GeSnSi4N8 (space group P1), +2.4% uniaxial strain along [100]; GFN1-xTB (tight binding) (remark: doubtful); harmonic average of the effective mass of holes over crystal directions 2.964 m_0
HfWN (space group Cm), +3.38% shear strain between [100] and [001]; r2SCAN+rVV10; electronic density of states near the Fermi level (within about 0.2 eV) 0.315 states/eV per atom
CuAlSSe (space group R3m, no. 160); PBEsol+D3(BJ); formation energy per atom -0.65 eV/atom
CrFeB8 (space group C2/m, no. 12); r2SCAN+rVV10; calculated electronic band gap 0.00 eV
TiSiO4 (space group F-43m, no. 216); r2SCAN+D3(BJ)-ATM; Voigt–Reuss–Hill shear modulus 27.37 GPa; E_VRH 76.41 GPa; elastic stiffness constant C11 146.3 GPa; elastic stiffness constant C12 110.4 GPa; elastic stiffness constant C44 36.28 GPa
Cu3GaN (space group Pm-3m, no. 221), at 2.5 gigapascals; GGA-PBEsol; electronic density of states near the Fermi level (within about 0.2 eV) 0.369 states/eV per atom
BaSrTi2O6 (space group Amm2, no. 38), biaxial ε∥ = +1.5%, (001) plane; rigid-ion Morse (force field) (remark: doubtful); strain energy Es 3.694 meV atom⁻¹; mean biaxial stress (tension positive) 3.107 GPa
PtAl (space group R-3m); r²SCAN; atomic volume 14.9 A^3/atom
alpha-Zr (space group P63/mmc, no. 194), biaxial ε∥ = +1.5%, (10-10) plane; EAM (force field); atomic volume 23.7 A^3/atom [lab value: unstrained Zr (P63/mmc): volume = 23.28 Å³/atom (diffraction)]
SnPtS4, sheet, on the lattice of SnPtSe4; r²SCAN; CBM depth below vacuum 5.00 eV
V3Cr (space group Fm-3m); GGA-PBEsol; electronic density of states near the Fermi level (within about 0.2 eV) 1.388 states/eV per atom; avg. Fermi velocity vF 4.065 10⁵ m/s
Pb3SnRu2O9 (space group P4/mmm, no. 123); GGA-PBEsol; net magnetization 0.25 μ_B/atom
wurtzite InP (space group P63mc); SCAN; Debye temperature (elastic) 306.6 K [lab value: InP (cubic, F-43m): Debye temperature = 420 K (300 K)]
GeSi7 (space group P-4m2, no. 115), biaxially strained by -3% in the (001) plane, cell otherwise fixed; revPBE (remark: without LO-TO splitting); top zone-centre optical mode 521 cm-1
Ta2Nb3N5 (space group C2/m, no. 12), at 16 gigapascals; GGA-PBEsol; calculated electronic band gap 0.00 eV
cubic perovskite LaFeO3; GGA-PBEsol; electronic density of states near the Fermi level (within about 0.2 eV) 0.479 states/eV per atom; spin polarization P close to the Fermi level -55.62 %; maximum local spin moment 2.567 μB [lab value: LaFeO3 (orthorhombic perovskite, Pnma): ordered moment = 4.6 μB (for Fe)]
NaSrNiF6 (space group P-31c, no. 163); PBE+U; atomic volume 15.0 A^3/atom
CuO (space group Fm-3m); rev-vdW-DF2; electronic density of states near the Fermi level (within about 0.2 eV) 0.744 states/eV per atom; avg. Fermi velocity vF 4.574 10⁵ m/s
RuCuAl2 (space group Amm2, no. 38), biaxially strained by -3% in the (001) plane, cell otherwise fixed; GGA-PBEsol; electronic density of states near the Fermi level (within about 0.4 eV) 0.328 states/eV per atom; mean biaxial stress (tension positive) -13.24 GPa
CdSc2S4 (space group I-4, no. 82); PET-OMAD-S+D3(BJ) (machine-learned potential); minimum optical phonon frequency ω_min at the Γ point (imaginary modes negative) 68.06 cm-1
NbSe2, freestanding sheet, lattice fixed to that of MoSe2; revPBE; electronic density of states near the Fermi level (within about 0.2 eV) 0.934 states/eV per atom
CoAgCu2 (space group Pmm2, no. 25), ε_[001] = +1.6%, uniaxial; AM05; electronic density of states near the Fermi level (within about 0.2 eV) 0.883 states/eV per atom; avg. Fermi velocity vF 2.936 10⁵ m/s; spin polarization P close to the Fermi level -62.09 %; maximum local spin moment 1.528 μB; strain energy Es 1.355 meV atom⁻¹; uniaxial stress (tension positive) 2.178 GPa
As2O3 (space group Fdd2, no. 43); GLLB-SC; calculated electronic band gap 5.81 eV [lab value: As2O3 (phase not stated): band gap = 4.0 eV]
NbWMoS6 (space group Cm), +3% biaxial strain in the (010) plane, other dimensions held; PBE+D3(BJ); electronic density of states near the Fermi level (within about 0.2 eV) 0.329 states/eV per atom; strain energy Es 12.93 meV atom⁻¹; mean biaxial stress (tension positive) 3.922 GPa